HSE run on CuV2ZrN in #123, in the unit cell of ZrTi2CuN (remark: without LO-TO splitting) finished: highest zone-center phonon frequency = 615 cm-1
HSE run on In2Ga2NSb3 in P3m1 (remark: without LO-TO splitting) finished: highest zone-center phonon frequency = 520 cm-1
GGA-PBEsol run on InGa2PAs2 in P3m1 (remark: without LO-TO splitting) finished: highest zone-center phonon frequency = 346 cm-1
GGA-PBEsol run on GaTa3C in #63 (remark: without LO-TO splitting) finished: highest zone-center phonon frequency = 730 cm-1
PET-OMat-S (machine-learned potential) run on Ag2ScGe in P4/mmm (remark: without LO-TO splitting) finished: highest zone-center phonon frequency = 215 cm-1
PET-OMat-S (machine-learned potential) run on PtNiV6 in #200 (remark: without LO-TO splitting) finished: highest zone-center phonon frequency = 334 cm-1
GGA-PBEsol run on Cu3ScMg2 in #123, in the unit cell of Mg2ScPd3 (remark: without LO-TO splitting) finished: highest zone-center phonon frequency = 267 cm-1
r²SCAN run on CaAl2O4 in P21/m, -1.6% biaxial strain in the (001) plane (remark: without LO-TO splitting) finished: highest zone-center phonon frequency = 806 cm-1
LDA run on ZnCsAs in #194 (remark: without LO-TO splitting) finished: highest zone-center phonon frequency = 245 cm-1
optB88-vdW run on tetragonal perovskite potassium niobate (remark: without LO-TO splitting) finished: highest zone-center phonon frequency = 573 cm-1; vs experiment: KNbO3 (orthorhombic perovskite, Amm2): highest zone-centre phonon = 602 cm⁻¹ (ceramic, 300 K, Raman scattering)
GGA-PBEsol run on SnAuNi2 in #225 (remark: without LO-TO splitting) finished: highest zone-center phonon frequency = 200 cm-1
rVV10 run on Pt3TeS2Se3 in #8 (remark: without LO-TO splitting) finished: highest zone-center phonon frequency = 291 cm-1